First-principles data

Task: estimate the MACE-MPA-0 (machine-learned potential) result for hexagonal BaZrSe$_3$ [P6$_3$/mmc] (at 2 gigapascals).
Answer: volume 28.0 Å³/atom

Task: estimate the DFT-PBE result for CaTlScN$_2$ [R3m] (remark: doubtful).
Answer: mean electron effective mass 2.08 m_e

Q: What does WC give for NiSi$_2$ [Fm$\bar{3}$m] ((001) in-plane biaxial strain of -1.5%)?
A: The density of states within about 0.2 eV of the Fermi level is 0.299 states/eV per atom and the mean Fermi velocity is 6.714 10⁵ m/s.

Task: estimate the MACE-MPA-0 (machine-learned potential) result for Li$_2$SrTaNbO$_7$ [I4mm] (uniaxially strained by -2% along [001]).
Answer: energy relative to the unstrained cell 1.305 meV/atom and uniaxial stress, positive in tension -1.686 GPa

Q: What does DFT (LDA) give for rocksalt MgS [Fm$\bar{3}$m]?
A: The Poisson's ratio (Hill average) is 0.208, the longitudinal speed of sound in a polycrystal is 7.527 km/s, the transverse speed of sound in a polycrystal is 4.571 km/s and the elastic Debye temperature is 582.5 K.

Q: What does DFT (LDA) give for NaAu$_2$Cu$_2$P$_4$ [P$\bar{3}$m1]?
A: The lattice constant a is 3.994 Å, the lattice constant c is 11.93 Å, the density is 6.730 g/cm³ and the mean distance to the nearest neighbour is 2.315 Å.

Q: What does PET-OMat-S (machine-learned potential) give for HfRuN$_2$ [P$\bar{6}$m2] (remark: without LO-TO splitting)?
A: The highest zone-center phonon frequency is 494 cm-1.

Task: estimate the MACE-MPA-0 (machine-learned potential) result for Ru$_3$IrO$_8$ [Cmmm] ((010) in-plane biaxial strain of +1%).
Answer: energy relative to the unstrained cell 3.257 meV/atom and mean in-plane stress, positive in tension 4.731 GPa

Q: What does DFT-r2SCAN give for HfSiCSn [R3m] (remark: doubtful: it includes the strain energy of another functional's geometry)?
A: The formation energy is 0.24 eV/atom.

Task: estimate the DFT-PBE result for B2 CoFe [Pm-3m] (remark: doubtful).
Answer: mean Fermi velocity 3.646 10⁵ m/s

Q: What does DFT (LDA) give for RbVCrO6 [Imma]?
A: The lattice constant a is 6.788 Å, the lattice constant b is 6.876 Å, the lattice constant c is 9.677 Å, the density is 4.182 g/cm³, the mean distance to the nearest neighbour is 1.924 Å and the shortest distance from O to its first shell of neighbours is 1.778 Å.

Q: What does DFT-r2SCAN give for BaAl$_2$TiO$_6$ [P4/mmm] (at 1.5 gigapascals)?
A: The lattice constant a is 3.718 Å, the lattice constant c is 7.372 Å, the density is 5.461 g/cm³, the mean distance to the nearest neighbour is 1.976 Å and the mean distance from the Ti site to its 12 nearest neighbours is 2.489 Å.

Task: estimate the r2SCAN+SOC result for YSc2GaN4 [I4/mmm] (remark: doubtful: it includes the strain energy of another functional's geometry).
Answer: formation energy -1.51 eV/atom

Task: estimate the DFT-PBE result for PdSi [P4/nmm].
Answer: lowest optical phonon at the zone centre (negative if imaginary) 126.1 cm⁻¹

Task: estimate the optB88-vdW result for Ru.
Answer: volume 14.0 Å³/atom
In the lab, it shows a volume of 13.55 Å³/atom (diffraction).

Q: What does DFT-r2SCAN give for PtNiSi$_2$ [Pm] (under +1.5% shear between [100] and [010])?
A: The mean distance to the nearest neighbour is 2.325 Å, the shortest distance from Ni to its first shell of neighbours is 2.279 Å and the longest distance from Ni to its first shell of neighbours is 2.850 Å.